Calculated properties

optB86b-vdW predicts that a neutral S vacancy (site 4 of 4) in WMo3S8 (space group Pmm2) (24-atom cell, from the pure elements) (remark: doubtful: it includes the strain energy of another functional's geometry) has a defect formation enthalpy ΔHf of 3.23 eV. DFT (PBEsol) predicts that the neutral Cu_i defect in CuPt-ordered Ga2PAs (space group #160) (28-atom cell, from the pure elements) has a defect formation enthalpy ΔHf of 1.96 eV. MACE-MPA-0 (machine-learned potential) predicts that Fe2Co2PtNi (space group Amm2) has a formation enthalpy of -0.06 eV atom⁻¹. RPBE gives the Ru_Fe defect in Fe (space group #139) (1 in 32) (remark: doubtful: it includes the strain energy of another functional's geometry) a ΔE_sub of 0.20 eV. DFT (PBE) predicts that a (110)-oriented MoWN surface (space group #10) (7.4 Å film) has an average nearest-neighbor distance ⟨dNN⟩ of 2.100 Å, a height difference between the highest and lowest nuclei in the film of 5.686 Å and a closest atom–atom distance of 2.051 Å. DFT (PBEsol) gives the neutral v_N defect (site 2 of 2) in Al8C3N4 (space group #166) (45-atom cell) an electronic DOS in a window of about ±0.4 eV centered on the Fermi energy of 0.062 states/eV per atom. DFT (PBE) gives a (11-20)-oriented Al3InP4 surface (space group #156) (4.0 Å film) an IP of 5.87 eV. DFT (PBE) gives a (001)-oriented m-HfO2 surface (5.3 Å film) (remark: doubtful: a label or description may not fit the structure that was computed) an IP of 7.08 eV. DFT-LDA gives Al3CuNiPt (space group #99) an electronic DOS in a window of about ±0.2 eV centered on the Fermi energy of 0.297 states/eV per atom. DFT (PBEsol) predicts that a (0001)-oriented Sn2Mo surface (space group #180) (12.3 Å film) has a vacuum work function of 4.27 eV. DFT-LDA predicts that a (001)-oriented Na4OBr2 surface (space group #139) (21.8 Å film) (remark: doubtful: the cell may not be fully relaxed) has an IP of 4.47 eV. PBE+D3(BJ) predicts that the neutral v_Se defect in ZnCdSeTe (space group #156) (36-atom cell, from the pure elements) (remark: doubtful: it includes the strain energy of another functional's geometry) has a defect formation enthalpy ΔHf of 3.00 eV. PET-OMat-S+D3(BJ) (machine-learned potential) predicts that As4S3Se3 (space group #8) has a Voigt–Reuss–Hill shear modulus of 20.29 GPa, a Hill-averaged Young's modulus of 49.78 GPa and a VRH Poisson's ratio of 0.227. HSE06@PBE gives a (001)-oriented scheelite HfGeO4 surface (10.4 Å film) a calculated lowest direct band-gap energy E_dir of 5.824 eV. DFT (PBEsol) gives a (010)-oriented Cu3In2ScO6 surface (space group #12) (14.8 Å film) a surface formation energy of 0.96 J m⁻². r2SCAN meta-GGA gives a (110)-oriented cubic BiNa3 surface (10.7 Å film) a CBM depth below vacuum of 3.09 eV. In experiments on GeSe (Pnma), the band gap is 1.26 eV (nanostructure, 4 layers, diffuse reflectance). HSE06 hybrid DFT gives a 2D slab of α-GeSe (space group #62) (2 layers) a calculated band gap of 1.48 eV. DFT (PBE) gives a neutral P vacancy (site 2 of 2) in Al5P2As3 (space group R3m) (40-atom cell) (remark: doubtful: the moment doesn't fit the electron count, so bands are partly filled on this k-mesh) a total spin magnetic moment of the cell of 0.778 μ_B and a maximum spin magnetic moment on a single atom of 0.194 μ_B. r2SCAN meta-GGA gives the N_C defect (next to 2 Ta and 4 Zr) in Ta2ZrC3 (space group #59) (8.33% N) an electronic DOS in a window of about ±0.4 eV centered on the Fermi energy of 0.269 states/eV per atom. r2SCAN meta-GGA gives Zn2Mg3O5 (space group #166) a calculated widest gap in the density of states around EF of 3.385 eV and a calculated HOMO-LUMO gap of 3.385 eV. Experimentally, bulk GaLiO2 (orthorhombic, Pna21) has a band gap of 5.6 eV. HSE06@PBE predicts that a (11-20)-oriented α-GaLiO2 surface (space group #166) (5.8 Å film) has a calculated lowest direct band-gap energy E_dir of 4.177 eV. Measurements on undoped Li3Sb (β, Fm-3m) find a band gap of 1.25 eV. PBE0 gives the neutral v_Li defect (next to 4 Li and 4 Sb) in cubic Li3Sb (32-atom cell) (remark: doubtful: the k-mesh, or the interpolation on it, may be too coarse) a calculated widest gap in the density of states around EF of 1.269 eV. When PbF2 (phase not stated) is measured, the band gap is 5.8 eV (300 K). DFT (PBEsol) gives alpha-PbF2 a calculated band gap of 4.15 eV. revPBE gives GeSi2N4 (space group Pm) a V/N of 11.5 Å3/atom. PET-OMat-S (machine-learned potential) predicts that ZnNiMn2 (space group #123) has a Voigt–Reuss–Hill shear modulus of 45.91 GPa, a Hill-averaged Young's modulus of 123.8 GPa, a C11 of 160.2 GPa, a C12 of 125.8 GPa, a C13 of 127.1 GPa and a C33 of 143.7 GPa. PBE+D3(BJ) gives the neutral v_S defect (site 1 of 2) in InS (space group #160) (28-atom cell) a mean radial displacement of the defect's first coordination shell (positive outward) of -0.280 Å and a maximum host-atom displacement of 0.310 Å. Experimentally, SiO2 (amorphous) has an electron affinity of 0.9 eV (298 K). HSEsol predicts that a (0001)-oriented alpha-quartz SiO2 surface (space group #152) (9.1 Å film) has a CBM depth below vacuum of 4.35 eV. In the lab, As2S3 (P21/c) shows a volume of 23.38 Å³/atom (diffraction). PBE+D3(BJ) predicts that As2S3 (space group #12) has a V/N of 20.5 Å3/atom. rev-vdW-DF2 gives a (110)-oriented ZnPdTi2 surface (space group #123) (6.8 Å film) an electronic DOS in a window of about ±0.2 eV centered on the Fermi energy of 1.599 states/eV per atom. Measurements on MgO (Fm-3m) find an ionisation energy of 9.1 eV (UPS). r2SCAN meta-GGA predicts that a (110)-oriented MgO surface (space group #225) (14.9 Å film) has an IP of 4.83 eV. HSE06@PBE gives the As_Se defect in a sheet of GaSe (1 in 18) a CBM depth below vacuum of 5.19 eV. DFT (PBEsol) predicts that a (10-10)-oriented Al5Mo surface (space group #182) (8.5 Å film) has an average nearest-neighbor distance ⟨dNN⟩ of 2.661 Å, a height difference between the highest and lowest nuclei in the film of 7.090 Å and a closest atom–atom distance of 2.592 Å.